Computed values

1. Ba3Sb4 in Fdd2, (011) surface: r2SCAN+rVV10 surface energy 0.53 J/m2
2. Bi5InCd2 (20-1) surface in Cm: r2SCAN+rVV10 surface energy 0.50 J/m2
3. CsBO2 in R-3c: DFT (r2SCAN) binding energy of a hydrogen-like donor 245.21 meV, orbital radius of a hydrogen-like donor 4.8 Å, static permittivity that screens a point charge 7.5
4. brunogeierite (Fe2GeO4), start: HSE06: DFT (HSE06) band gap of the HSE06 run from which G0W0 starts 2.17 eV
5. Fe4La2Ba6O15 in Cc: DFT (r2SCAN) (remark: the magnetic order is undecided) largest atomic moment 3.71 μB, magnetisation 0.27 T, lead of parallel spins over the best other order -77 meV per magnetic atom
6. InPt7Ca2P3 (114) surface in I-4m2: DFT (r2SCAN) surface energy 1.17 J/m2
7. In23Se28 in Cm: r2SCAN+rVV10 shear modulus 21 GPa, Young's modulus 53 GPa
8. Sn2Sr in P-3m1: r2SCAN+rVV10 density 5.53 g/cm³, energy above competing phases 8 meV/atom, cohesive energy 3.58 eV/atom, states at Fermi level 0.09 per eV per atom
9. MgGeTeO6 in P312: DFT (r2SCAN) volume 10.8 Å³/atom
10. CaAl2Si2-type Cd2BaAs2, temperature: 300, doping: 20: DFT (r2SCAN) complexity factor with 10²⁰ electrons per cm³ at 300 K 2.3, ratio of the best axis's peak power factor with electrons at 300 K to the worst axis's at that doping 49.4, complexity factor with 10²⁰ holes per cm³ at 300 K 1.8, ratio of the best axis's peak power factor with holes at 300 K to the worst axis's at that doping 1.1
11. CdZr (001) surface in P4/nmm: DFT (r2SCAN) work function 3.50 eV
12. Y2ReC2 in Pnma, (011) surface: DFT (r2SCAN) work function 2.29 eV
13. PtSbTe (100) surface in P213: DFT (r2SCAN) work function 4.64 eV
14. InPS4 in I-4: r2SCAN+rVV10 shear modulus 14 GPa, Young's modulus 37 GPa
15. Rh4GeSb3 in Pm: DFT (r2SCAN) shear modulus 66 GPa, Young's modulus 173 GPa
16. CdMn15Sr8Sb16 in Cm: r2SCAN+rVV10 density 5.32 g/cm³, energy above competing phases 2 meV/atom, cohesive energy 3.50 eV/atom
17. chalcopyrite SnMgP2: r2SCANh calculated least direct gap 2.29 eV, calculated band gap with spin-orbit coupling 2.28 eV, density 3.42 g/cm³, energy above competing phases -10 meV/atom
18. Bi3SbS6 in P21/m: DD-r2SCANH with spin-orbit coupling excess of the least direct gap over the band gap by DD-r2SCANH 0.05 eV
19. PtCaSb in Pnma: r2SCAN+rVV10 net magnetic moment 0.00 μB/atom
20. Li2Ti3O7 in P21/m: DFT (r2SCAN) net magnetic moment 0.00 μB/atom
21. Ti4AlC3 in P63/mmc: DFT-PBEsol bulk modulus 184 GPa
22. In2MgS4 in Fd-3m: r2SCAN+rVV10 calculated least direct gap 2.17 eV
23. In4Rh2Sc5 in Pbam, neutral Va_Sc defect, Sc-rich: DFT (r2SCAN) formation energy 1.72 eV
24. InAg4Li4 (112) surface in I4/mmm: DFT (r2SCAN) work function 3.02 eV
25. Sc5AsSe4 in I4/m: DFT (r2SCAN) formation energy -1.79 eV/atom
26. Al4Hf2C5 in P63mc: DFT (r2SCAN) calculated band gap 0.00 eV
27. Nd3CuGe3 in C2/m, (20-1) surface: DFT (r2SCAN) surface energy 0.78 J/m2
28. Hf3Lu4O12 in P-1: r2SCAN+rVV10 shear modulus 85 GPa, Young's modulus 221 GPa
29. Al4ZrC4 (0001) surface in P-3m1: DFT (r2SCAN) surface energy 1.22 J/m2
30. Ta2Ge (210) surface in Pnma: DFT (r2SCAN) work function 4.46 eV
31. SnLi2S3 in C2/c: r2SCAN+rVV10 volume 18.0 Å³/atom; vs experiment: volume 18.06 Å³/atom (296 K, diffraction)
32. Mg2Ge3O8 in P4332: HSEsol calculated least direct gap 5.55 eV, density 4.77 g/cm³, energy above competing phases 42 meV/atom